| formula | space group | case | method | remark | result | experiment |
|---|---|---|---|---|---|---|
| C5 Si4 Zr1 | #82 | - | GFN1-xTB (tight binding) | - | lowest optical phonon at the zone centre (negative if imaginary) 162.4 cm⁻¹ | - |
| Cd2HgSSe2 | P3m1 | - | HISS+SOC | - | calculated band gap 1.1 eV | - |
| As1 Cu1 Te1 | #164 | - | DFT-r2SCAN | - | volume 25 Å³/atom | - |
| Co4 Fe1 Sc5 | #123 | - | PET-OMat-S (machine-learned potential) | - | elastic constant C44 45.89 GPa; Poisson's ratio (Hill average) 0.305; longitudinal speed of sound in a polycrystal 5.681 km/s; transverse speed of sound in a polycrystal 3.008 km/s; elastic Debye temperature 404.3 K | - |
| F2 Nb1 O8 Ta1 Zr2 | #3 | - | SevenNet-l3i5 (machine-learned potential) | - | shear modulus (Hill average) 56.78 GPa; Young's modulus (Hill average) 149.7 GPa; highest zone-centre vibration of the computed cell 855.3 cm⁻¹; energy of mixing from ZrNbO4F and ZrTaO4F in the P2221 structure 0.494 meV/atom; Poisson's ratio (Hill average) 0.318; longitudinal speed of sound in a polycrystal 6.319 km/s | - |
| SrIr2As2 | I4/mmm | - | DFT-r2SCAN | without LO-TO splitting | highest zone-center phonon 267 cm-1 | - |
| Ag1 In3 La2 | #8 | - | DFT-HSE06 | - | formation energy -0.6 eV/atom | - |
| As1 B2 Sb1 | #160 | - | DFT-HSE06 | - | calculated smallest direct gap 2.140 eV | - |
| Pb2LaNbO6 | I4/m | - | MACE-MPA-0 (machine-learned potential) | without LO-TO splitting | highest zone-center phonon 729 cm-1 | - |
| Li3 P1 Se3 Te1 | #8 | +1.5% biaxial strain in the (100) plane, other dimensions held | DFT-PBEsol | - | lowest optical phonon at the zone centre (negative if imaginary) 37.23 cm⁻¹; mean electronic relative permittivity 6.095; long-wavelength refractive index (mean over directions) 2.469 | - |
| Mg3ZnO2S2 | C2 | - | DFT-PBEsol | - | calculated smallest direct gap 2.231 eV | - |
| Al2 Hf3 Li1 | #123 | - | vdW-DF3-opt1 | - | elastic constant C33 77.93 GPa; elastic constant C44 39.51 GPa; Poisson's ratio (Hill average) 0.296; longitudinal speed of sound in a polycrystal 3.684 km/s; transverse speed of sound in a polycrystal 1.984 km/s; elastic Debye temperature 249.6 K | - |
| Li2 S2 Sc1 Se2 Tl1 | #1 | -1.5% uniaxial strain along [010] | GW (G0W0@r2SCAN) | - | calculated band gap 3.0 eV | - |
| Ba1 C2 Ca1 O6 | #11 | - | r2SCAN+rVV10 | - | volume 13 Å³/atom | volume = 13.32 Å³/atom (diffraction) |
| Nb2Pd | Fmmm | +1% biaxial strain in the (100) plane | OFR2 | - | density of states within about 0.2 eV of the Fermi level 0.727 states/eV per atom; mean Fermi velocity 5.053 10⁵ m/s; energy relative to the unstrained cell 1.581 meV/atom; mean in-plane stress, positive in tension 1.683 GPa | - |
| Ba1 Cd1 Ge1 | #194 | on the lattice of BaAuGe | DFT-r2SCAN | - | density of states within about 0.2 eV of the Fermi level 0.257 states/eV per atom; Drude plasma energy (mean over directions) 2.338 eV; Drude plasma energy (in the basal plane) 2.688 eV; Drude plasma energy (along c) 1.400 eV; resistivity times mean free path, ρλ (mean over directions) 48.03 10⁻¹⁶ Ω m²; resistivity times mean free path, ρλ (in the basal plane) 38.58 10⁻¹⁶ Ω m² | - |
| Mg4 N6 Nb1 Ta1 | #5 | - | DFT-PBEsol | without LO-TO splitting | highest zone-center phonon 791 cm-1 | - |
| Ca2LaN2 | R-3m | - | rVV10 | - | bulk modulus 48 GPa | - |
| Cd2 S3 Se1 Zn2 | #5 | - | DFT-PBEsol | without LO-TO splitting | highest zone-center phonon 311 cm-1 | - |
| ScAl2F9 | P-3m1 | - | AM05 | - | mean electronic relative permittivity 2.031; long-wavelength refractive index (mean over directions) 1.425; birefringence (extraordinary less ordinary index) 0.006 | - |
| Ga1 Ge1 Ta2 | #160 | - | rev-vdW-DF2 | without LO-TO splitting | highest zone-center phonon 239 cm-1 | - |
| K1 P1 Sr1 | #166 | - | PET-OMat-S (machine-learned potential) | - | elastic constant C44 16.29 GPa; Poisson's ratio (Hill average) 0.275; longitudinal speed of sound in a polycrystal 4.165 km/s; transverse speed of sound in a polycrystal 2.322 km/s; elastic Debye temperature 236.1 K | - |
| HfPt6Si4 | P-6m2 | - | PET-OMat-S (machine-learned potential) | - | lowest optical phonon at the zone centre (negative if imaginary) 36.01 cm⁻¹ | - |
| Sc2 Te1 | #129 | - | DFT-r2SCAN | doubtful: it relaxed to a cell whose proportions differ from the given one's by over 8% | volume 27 Å³/atom | - |